Simulation summary

We ran GFN1-xTB (tight binding) on CGe3 (P3m1, #156) (external pressure of 4 GPa) and found that its volume is 17.7 Å³/atom.
We ran PBE on Cd2GeO6Ti (R3, #146) ((0001) in-plane biaxial strain of +2%) and found that its volume is 12.3 Å³/atom.
When rock-salt TiN (Fm-3m) (-3.6% uniaxial strain along [111]) is calculated with PBEsol, the volume is 9.2 Å³/atom. When unstrained TiN (Fm-3m) is measured, the volume is 9.51 Å³/atom (diffraction).
When antiperovskite Ca3OPb is calculated with PBEsol, the volume is 22.2 Å³/atom. Experiment gives it a volume of 22.77 Å³/atom (diffraction).
When HfN4VZr2 (P4mm, #99) ((001) in-plane biaxial strain of +2%) is calculated with MACE-MPA-0 (machine-learned potential), the volume is 11.8 Å³/atom.
When As3Ga5Sb2 (R3m, #160) (external pressure of 4 GPa) is calculated with PET-OMAD-S (machine-learned potential), the volume is 23.5 Å³/atom.
When Cd3In (Immm, #71) (under uniaxial strain of +1.6% in the [100] direction) is calculated with PBEsol, the volume is 22.7 Å³/atom.
When C6Mn20Ni3 (R3m, #160) is calculated with PBE, the volume is 9.7 Å³/atom.
We ran PBE on Mn3MoO8 (P2/m, #10) and found that its volume is 9.9 Å³/atom.
When CSi (P3m1, #156) is calculated with r2SCAN, the volume is 10.3 Å³/atom. As measured, CSi (R3m) has a volume of 10.33 Å³/atom (diffraction).
When Ga3N2P (P3m1, #156) is calculated with PET-OMAD-S (machine-learned potential), the volume is 13.9 Å³/atom.
We ran PBEsol on AlIn3N4 (Cm, #8) and found that its volume is 14.1 Å³/atom.
When α-Si3Ta5 is calculated with PBE, the volume is 16.1 Å³/atom. When Si3Ta5 (I4/mcm) is measured, the volume is 15.44 Å³/atom (diffraction).
We ran PBE on AuCu2 (P-3m1, #164) and found that its volume is 14.4 Å³/atom.
We ran r2SCAN on B6Cr2Y (Immm, #71) and found that its volume is 9.1 Å³/atom.
We ran PBE on Cd7S2Se5 (Immm) and found that its volume is 22.9 Å³/atom.
We ran LDA on Br3Cl3Cs2PbSn (Pm, #6) and found that its volume is 33.8 Å³/atom.
When WTi3Si4 (Pmm2) (-1.5% uniaxial strain along [001]) is calculated with PET-MAD-S 1.6 (machine-learned potential), the volume is 14.6 Å³/atom.
When CPbSiSn (P3m1, #156) (external pressure of 3 GPa) is calculated with rev-vdW-DF2, the volume is 20.5 Å³/atom.
When Ge5Si3Sn2 (I-4m2, #119) (under uniaxial strain of -0.8% in the [110] direction) is calculated with SevenNet-l3i5 (machine-learned potential), the volume is 24.5 Å³/atom.
When BaCaSi4 (C2221) (+2.25% biaxial strain in the (010) plane) is calculated with SevenNet-0 (machine-learned potential), the volume is 24.0 Å³/atom.
We ran PBEsol on beta-Fe2O5P ((001) in-plane biaxial strain of -2%) and found that its volume is 10.9 Å³/atom. Measurements on unstrained Fe2O5P (I41/amd) find a volume of 11.08 Å³/atom (293 K, diffraction).
When Cr2Tl (I4/mmm) (+3% biaxial strain in the (001) plane) is calculated with r2SCAN, the volume is 15.3 Å³/atom.
We ran PBEsol on InN6Sc4Y (Cm, #8) (under uniaxial strain of -1.5% in the [010] direction) and found that its volume is 11.9 Å³/atom.
When Ni2GeSi (Pmn21) (+1% biaxial strain in the (001) plane) is calculated with PBEsol, the volume is 12.6 Å³/atom.
When CN2NbTa2 (P-6m2, #187) is calculated with AM05, the volume is 10.8 Å³/atom.
When Si5Sn7 (C2, #5) is calculated with r2SCAN, the volume is 28.3 Å³/atom.
We ran PBEsol on SeSnTeZn (Pm, #6) ((001) in-plane biaxial strain of -1%) and found that its volume is 27.5 Å³/atom.
When BaCd2O4Zn (P4/mmm, #123) is calculated with PBEsol, the volume is 15.1 Å³/atom.
When TiWCP (P-6m2) (+1% uniaxial strain along [0001]) is calculated with optB86b-vdW, the volume is 12.5 Å³/atom.
We ran PBE on TiW4 (Fmmm, #69) ((001) in-plane biaxial strain of +0.8%) and found that its volume is 16.4 Å³/atom.
When TiVO3 (R3c) is calculated with SevenNet-l3i5 (machine-learned potential) (remark: not the ground state), the volume is 10.8 Å³/atom.